Simulation summary

ThSi (Pnma) by rev-vdW-DF2 → atomic volume 24.1 Å3/atom [observed: volume 24.08 Å³/atom (diffraction)]